[sX-LDA] GaAl5P5As in P3m1, -1.2% equibiaxial strain in (0001): calculated direct gap Eg,dir = 2.468 eV
[HSE12s] orthorhombic perovskite yttrium scandate: calculated direct gap Eg,dir = 6.729 eV, median energy of optical transitions = 10.72 eV
[HISS] β-manganese dioxide in P4_2/mnm, -0.75% equibiaxial strain in (001): calculated direct gap Eg,dir = 2.627 eV, largest atomic spin magnetic moment = 2.565 Bohr magnetons [expt.: unstrained MnO2 (P42/mnm): ordered moment 2.34 μB (for Mn); unstrained MnO2 (β, P42/mnm): band gap 0.26 eV]
[DSH] Sr2MgI6 in C2/m: calculated direct gap Eg,dir = 5.270 eV
[HSE06+D3(BJ)] VOBr3 in Aem2: calculated direct gap Eg,dir = 3.079 eV
[N12] CaBiSe2Br in C2/m, +1.5% equibiaxial strain in (001): calculated direct gap Eg,dir = 1.679 eV
[rev-vdW-DF2] Hf2SSe3 in P3m1, (0001)-plane biaxial strain: -3%, cell clamped out of plane (remark: doubtful: the gap is so narrow that the bands may be crossed or inverted): calculated direct gap Eg,dir = 1.196 eV [expt.: unstrained Hf2SSe3 (alloy, P-3m1): band gap 1.35 eV (300 K, optical absorption edge)]
[HSE06] InGeTe3 in P-31m, (0001)-plane biaxial strain: +1%, cell clamped out of plane: calculated direct gap Eg,dir = 1.124 eV
[DD-r²SCANH] C8H6Se2 in P2_1/c: calculated direct gap Eg,dir = 4.471 eV
[r²SCANh] scandium oxyiodide in C2/m, (100)-plane biaxial strain: -3%, cell clamped out of plane: calculated direct gap Eg,dir = 3.308 eV
[HSE06] ScPb2TaO6 in P4/mbm, uniaxial strain ∥ [100]: -2%: calculated direct gap Eg,dir = 2.877 eV, strain energy = 4.073 meV per atom, σ (uniaxial, tension positive) = -4.697 GPa
[revPBE0] Cs2PbZn2S4 in C2/m, +1.6% equibiaxial strain in (001): calculated direct gap Eg,dir = 3.298 eV, median energy of optical transitions = 7.022 eV
[HSE06] K2Li2TiSe4 in C222: calculated direct gap Eg,dir = 2.805 eV, median energy of optical transitions = 6.526 eV
[r²SCAN0] t-hafnia: calculated direct gap Eg,dir = 7.572 eV [expt.: HfO2 (phase not stated): smallest direct gap 5.9 eV]
[r²SCANh] C12H8AuN5O3 in C2, -1.5% equibiaxial strain in (001): calculated direct gap Eg,dir = 2.152 eV
[GFN1-xTB (tight binding)] 15R-silicon carbide in R3m, [11-20], [1-100] shear strain component = +2.25%: calculated direct gap Eg,dir = 3.073 eV [expt.: unstrained SiC (3C, F-43m): smallest direct gap 6.0 eV (298 K)]
[HSE06] magnesium cyanamide in R-3m: calculated direct gap Eg,dir = 5.873 eV, hole conductivity effective mass (directional harmonic mean) = 1.116 mₑ
[WC] BaSrZr2O6 in I-42m: calculated direct gap Eg,dir = 3.556 eV
[DD-RSH-CAM] GaBr2I in C2/m, at the lattice parameters of ScBr2I: calculated direct gap Eg,dir = 3.669 eV
[AM05] AgAlSe2 in P-4m2: calculated direct gap Eg,dir = 0.744 eV [expt.: AgAlSe2 (I-42d): band gap 2.55 eV]
[HSE06] Mg2AgF5 in Cmcm, (001)-plane biaxial strain: +2%, cell clamped out of plane: calculated direct gap Eg,dir = 4.359 eV, strain energy = 5.219 meV per atom, average in-plane stress (tensile positive) = 3.143 GPa
[HSE06] Pb2SeS in P4/mmm, [001], [110] shear strain component = +3%: calculated direct gap Eg,dir = 0.616 eV, strain energy = 1.573 meV per atom, shear stress τ = 0.600 GPa [expt.: unstrained PbS0.5Se0.5 (alloy, Fm-3m): band gap 0.33 eV (300 K)]
[HSE06] KAg2SbCl6 in R3: calculated direct gap Eg,dir = 4.298 eV
[PBEsol] barium dititanate in Pnma, uniaxial strain ∥ [010]: -0.8%: calculated direct gap Eg,dir = 2.999 eV